Compound & Space group & System & Method & Remark & Calculated energy band gap [eV] & measured \\
\hline
Al$_4$GeO$_8$ & C2/m & - & revPBE+D3 & - & 3.69 & - \\
Mg2Cd4Se3Te3 & P3m1 & - & optB88-vdW & - & 0.54 & - \\
Nb2W3C2N3 & Pm & +3% biaxial strain in the (010) plane, other dimensions held & DFT-PBEsol & - & 0.00 & - \\
BiSbSe$_2$Te & R3m & - & HSE03 & - & 0.59 & BiSbSe2Te (alloy, R-3m): band gap = 0.16 eV (300 K, onset of infrared transmittance) \\
Ba2In2O5 & I4/mmm & - & DFT-PBE & - & 0.00 & Ba2In2O5 (Ima2): optical gap = 2.94 eV (at an unstated temperature, by diffuse reflectance spectroscopy, on a polycrystal) \\
ZrSiO4 & C2 & - & HSE03 & - & 6.07 & ZrSiO4 (phase not stated): band gap = 6.5 eV (approximate) \\
C$_3$Ge$_2$Si$_5$ & I-4m2 & +3% (001) biaxial strain & DFT (r2SCAN) & - & 0.00 & - \\
ordered ZnS$_{0.5}$Se$_{0.5}$ & P3m1 & +0.75% uniaxial strain parallel to [11-20] & WC & - & 1.21 & - \\
HgPSeS2 & - & two-dimensional crystal, in the unit cell of HgSbSeS2 & DFT-PBEsol & - & 1.70 & - \\
PtS$_4$Zr & P2/m & -1.5% (100) biaxial strain & GW (G₀W₀@PBE) & doubtful: the step to a band edge, which was taken from another method's bands, may not hold here & 1.27 & - \\
Hf$_2$O$_8$TiZr & P-42m & - & DFT-PBE & - & 3.40 & - \\
PtGe$_2$ (platinum digermanide) & Pnnm & - & DFT (LDA) & - & 0.00 & band gap = 0 eV (metallic, no gap) \\
NaPF6 & Fm-3m & - & PBE0@PBE & - & 10.49 & - \\
1T-palladium diselenide & P-3m1 & under 3 GPa & rSCAN & - & 0.00 & PdSe2 (distorted pyrite-type orthorhombic, Pbca) at ambient pressure: band gap = 0.4 eV \\
Au$_2$S (gold(I) sulfide) & Pn-3m & - & GW (G₀W₀@PBE) & - & 2.91 & - \\
Bi$_5$SbTe$_9$ & - & freestanding sheet, biaxially strained in plane by +0.5% & r²SCAN+rVV10 & - & 1.08 & - \\
Sc$_2$SeTe$_2$ & R3m & - & r²SCAN0 & - & 2.03 & - \\
anatase (titanium dioxide) & - & - & GW (G₀W₀@PBE) & - & 3.65 & band gap = 3.2 eV (anatase) \\
Si2CGe & P3m1 & +0.8% uniaxial strain along [11-20] & DFT (LDA) & - & 0.00 & - \\
AlAs$_3$In$_2$ & Imm2 & - & HSE06@PBE & - & 1.03 & - \\
GaInPSb & Pmm2 & +2% equibiaxial strain in (001), other strain components zero & DFT (r2SCAN) & - & 0.00 & - \\
BiLi$_6$O$_8$Sb & P2 & - & DFT-PBE & - & 1.45 & - \\
TlO4Cl & F-43m & -1.5% biaxial strain in the (001) plane & hybrid DFT (HSE06) & - & 6.32 & - \\
cubic barium titanate & Pm-3m & - & B3LYP & - & 3.36 & band gap = 3.41 eV (thermal gap from high-temperature equilibrium conductivity (above 600 C), conductivity minimum vs PO2) \\